Computed values

With HSE03, we obtain for orthorhombic V2Cu3Pd3 (C222, #21) (remark: not the ground state) a magnetic moment of 0.68 μB/atom.
With HSE, we obtain for cubic Ca2LaFeO6 (Fm-3m, #225) (remark: not the ground state) a magnetic moment of 0.30 μB/atom.
With TPSSh, we obtain for monoclinic nickel metavanadate (C2/m, #12) a magnetic moment of 0.22 μB/atom.
With HSE, we obtain for rhombohedral NaErPoTe (R-3m, #166) (remark: not the ground state) a magnetic moment of 0.75 μB/atom.
Calculations on monoclinic InGaAlVAs4 (Pm, #6) with DFT-LDA yield a magnetic moment of 0.25 μB/atom.
Calculations on Cu3Au-type PtNi3 with WC yield a magnetic moment of 0.58 μB/atom. Measurements on it find a saturation moment per atom of 0.38 μB (Cu3Au type (L1_2), ordered, annealed, ordered; extrapolated to 0 K).
With rVV10, we obtain for ZrV2S3Se3 (P3m1) a magnetic moment of 0.23 μB/atom.
With HSE, we obtain for rhombohedral CrRu2Si (R-3m, #166) a magnetic moment of 0.00 μB/atom.
Calculations on rhombohedral PtNi (R-3m, #166) ((11-20) in-plane biaxial strain of +1%, no out-of-plane cell relaxation) with DFT-LDA yield a magnetic moment of 0.46 μB/atom. In experiments on unstrained Ni0.5Pt0.5 (alloy, Fm-3m), the saturation moment per atom is 0.22 μB (average moment per atom).
With PBEsol+SOC, we obtain for tetragonal WMn2Pt (P4/mmm, #123) (uniaxially strained by +0.8% along [110]) a magnetic moment of 0.48 μB/atom.
Calculations on tetragonal PdNiAgSn (I-4m2, #119) (keeping the PdNiCuSn lattice) with mBEEF yield a magnetic moment of 0.00 μB/atom.
With GGA-PBEsol, we obtain for NdRuAsO (P4/nmm) a magnetic moment of 0.76 μB/atom.
With RS-DDH, we obtain for GdGa3O6 (R3) (+1.2% uniaxial strain along [0001]) a magnetic moment of 0.70 μB/atom.
Calculations on CoCuPd8 (Cmmm) (at 3 GPa) with vdW-DF yield a magnetic moment of 0.39 μB/atom.
With HSE, we obtain for tetragonal Ce2BiO2 (I4/mmm, #139) (remark: doubtful: it relaxed to a cell whose proportions differ from the given one's by over 8%) a magnetic moment of 0.42 μB/atom.
Calculations on orthorhombic CrFePt2Pd2Cu2 (C222, #21) with r²SCAN (remark: not the ground state) yield a magnetic moment of 0.92 μB/atom.
With BLYP, we obtain for orthorhombic Fe2BiSbO8 (Immm, #71) (uniaxially strained by +2.4% along [100], zero transverse strain) a magnetic moment of 0.00 μB/atom.
Calculations on cubic Eu2FeH6 (Fm-3m, #225) (-1% (001) biaxial strain) with PBEsol+SOC yield a magnetic moment of 1.55 μB/atom.
With AK13, we obtain for rhombohedral Na3MnH6 (R-3, #148) a magnetic moment of 0.20 μB/atom.
With DFT-LDA, we obtain for tetragonal MnAl2Te4 (I-42m, #121) (shear strain of +2.25% between the [001] and [110] directions) a magnetic moment of 0.00 μB/atom.
With HSE, we obtain for trigonal BaNiZnCl6 (P312, #149) a magnetic moment of 0.22 μB/atom.
With optB88-vdW, we obtain for tetragonal MgCoGa (I4mm, #107) (keeping the MgRuGa lattice) a magnetic moment of 0.21 μB/atom.
With r2SCAN+rVV10, we obtain for RuNO2F6 (Cmmm) a magnetic moment of 0.30 μB/atom.
Calculations on cubic NbMn4Al (F-43m, #216) with rSCAN yield a magnetic moment of 2.03 μB/atom.